Formula & Symmetry & System & Theory & Result & experiment \\
\hline
CsMnBr$_{4}$ & C222$_{1}$ & - & r²SCAN+U & formation energy from the elements -1.25 eV atom⁻¹ & - \\
Cs$_{2}$Rb$_{3}$Li$_{2}$F$_{7}$ & I4/mmm & - & r²SCAN+rVV10 & D$_{calc}$ 4.23 g/cc; E$_{coh}$ 3.94 eV atom⁻¹ & - \\
Ac$_{3}$Pt$_{4}$Ge$_{4}$ & Pmmm & - & r2SCAN & D$_{calc}$ 11.59 g/cc; E$_{coh}$ 5.50 eV atom⁻¹; density of states at the Fermi level 0.522 per eV per atom & - \\
V$_{2}$SCl$_{2}$ & R3m & - & r2SCAN & formation energy from the elements -1.56 eV atom⁻¹ & - \\
V$_{3}$MnOs$_{2}$Be$_{2}$ & C2 & - & r2SCAN & computed bandgap 0.00 eV & - \\
BaRuO$_{4}$ & I-42m & - & r2SCAN & D$_{calc}$ 4.53 g/cc; E$_{coh}$ 5.05 eV atom⁻¹ & - \\
CsCaSbSe$_{4}$ & P2$_{1}$ & - & r²SCAN+rVV10 & computed direct gap E$_{g}$^dir 1.69 eV & - \\
LaPt$_{2}$Si$_{2}$ & P4/nmm & spin polarisation off & PBE & shear modulus 50 GPa; Young modulus 135 GPa & - \\
LuHfTaO6 & Imm2 & - & r2SCAN & mean atomic volume 10.8 Å3/atom & - \\
K$_{2}$CoS$_{2}$ & Ibam & - & r2SCAN & formation energy from the elements -1.06 eV atom⁻¹ & - \\
NiCrO(AsO$_{4}$) & C2/c & - & r2SCAN & maximum atomic magnetic moment μ$_{max}$ 2.41 μ_B; magnetic polarization J 0.13 T; energy gain of the FM state over the most stable alternative spin configuration -23 meV per magnetic atom & - \\
BaMn$_{4}$GeAs$_{2}$ & P4/mmm & - & r2SCAN & magnetic moment 0.00 Bohr magnetons per atom & - \\
VMnCoAl & P4$_{2}$/mmc & - & r2SCAN & mean atomic volume 12.3 Å3/atom & - \\
Re2O5(OH) & Amm2 & - & r2SCAN & mean atomic volume 11.9 Å3/atom & - \\
ZrMn$_{4}$P$_{2}$ & P4/nmm & - & r2SCAN & maximum atomic magnetic moment μ$_{max}$ 3.62 μ_B; magnetic polarization J 0.00 T; magnitude of the spin polarisation P at the Fermi energy 0.0 % & - \\
Ni3Ti-type ZrPt$_{3}$ & - & - & PBE & mean atomic volume 16.6 Å3/atom & ZrPt3 (Pm-3m): volume 15.88 Å³/atom (diffraction) \\
Sr3GaN3 & P63/m & - & r²SCAN+rVV10 & D$_{calc}$ 4.69 g/cc; E$_{coh}$ 4.18 eV atom⁻¹ & density 4.616 g/cm³ (hexagonal, 235 K, calculated from X-ray cell) \\
barium disulfide & C2/c & - & r2SCAN & D$_{calc}$ 3.74 g/cc; energy above the convex hull of competing phases -8 meV/atom; E$_{coh}$ 4.32 eV atom⁻¹ & density 3.84 g/cm³ (YbS2 type, single crystal, X-ray density, X-ray diffraction) \\
FeRhF$_{6}$ & R-3 & - & r²SCAN+U & energy gain of the FM state over the most stable alternative spin configuration 4 meV per magnetic atom & - \\
Ta$_{2}$V$_{3}$Si & P6$_{3}$/mmc & - & r2SCAN & magnetic moment 0.00 Bohr magnetons per atom & - \\
Rb3W2I9 & R3m & - & r²SCAN+rVV10 & mean atomic volume 38.7 Å3/atom & - \\
rutile MoO2 & P42/mnm & - & r²SCAN+U & maximum atomic magnetic moment μ$_{max}$ 1.24 μ_B; magnetic polarization J 0.67 T; magnitude of the spin polarisation P at the Fermi energy 100 %; energy gain of the FM state over the most stable alternative spin configuration 57.9 meV per magnetic atom & - \\
CoScAlO$_{4}$ & R3m & - & r²SCAN+U & formation energy from the elements -2.96 eV atom⁻¹ & - \\
Gd2Fe6Be11 & R-3m & - & r2SCAN & formation energy from the elements -0.03 eV atom⁻¹ & - \\
V$_{5}$Al$_{2}$B$_{4}$ & Immm & - & r2SCAN & D$_{calc}$ 5.02 g/cc; E$_{coh}$ 5.71 eV atom⁻¹; density of states at the Fermi level 0.487 per eV per atom & - \\
NaPrMn$_{2}$O$_{6}$ & Pmn2$_{1}$ & - & r2SCAN & largest altermagnetic band splitting 0.18 eV; average altermagnetic spin splitting 0.016 eV; energy by which the lowest altermagnetic ordering is favored over its best non-AM competitor 5.6 meV per magnetic atom & - \\
CaMg$_{3}$Te$_{4}$ & Pmn2$_{1}$ & - & HSEsol & formation energy from the elements -1.15 eV atom⁻¹ & - \\
CsRu(PO$_{4}$)$_{2}$ & C2/m & - & r2SCAN & mean atomic volume 15.5 Å3/atom & - \\
AgAlSiTe$_{4}$ & I-4 & - & r2SCAN & mean atomic volume 31.2 Å3/atom & - \\
BiHgO$_{2}$I & Pnma & - & r²SCAN+rVV10 & D$_{calc}$ 7.99 g/cc; energy above the convex hull of competing phases 23 meV/atom; E$_{coh}$ 2.94 eV atom⁻¹ & - \\
sodium triborate & P2$_{1}$ & - & r²SCAN+rVV10 & mean atomic volume 9.4 Å3/atom & NaB3O5 (P21/c): volume 11.12 Å³/atom (diffraction) \\
LuAgTe$_{2}$ & P-42$_{1}$m & - & r²SCAN+rVV10 & formation energy from the elements -1.00 eV atom⁻¹ & - \\